Computed values

- Cu4InBi in P-6m2: PET-OMat-S (machine-learned potential) (remark: without LO-TO splitting) top optical phonon 168 cm⁻¹
- rock-salt lead monotelluride in Fm-3m: PBEsol (remark: without LO-TO splitting) top optical phonon 46 cm⁻¹ [experiment: highest zone-centre phonon 31.7 cm⁻¹ (a transverse optical mode, at 300 K)]
- Fe4CoPd in Pm: PET-OMat-S (machine-learned potential) (remark: without LO-TO splitting) top optical phonon 287 cm⁻¹
- NiTi martensite, (010) biaxial strain, ε = -4.5%: MEAM (force field) (remark: doubtful: it relaxed to a cell whose proportions differ from the given one's by over 8%; without LO-TO splitting) top optical phonon 313 cm⁻¹
- VMn2Sn in Ama2: MACE-MPA-0 (machine-learned potential) (remark: without LO-TO splitting) top optical phonon 215 cm⁻¹
- InBNP in P3m1: MACE-MPA-0 (machine-learned potential) (remark: without LO-TO splitting) top optical phonon 549 cm⁻¹
- ScZnInO4 in R3m: SevenNet-l3i5 (machine-learned potential) (remark: without LO-TO splitting) top optical phonon 586 cm⁻¹
- ordered Ge0.5Sn0.5As in R3m: PET-OMat-S+D3(BJ) (machine-learned potential) (remark: without LO-TO splitting) top optical phonon 246 cm⁻¹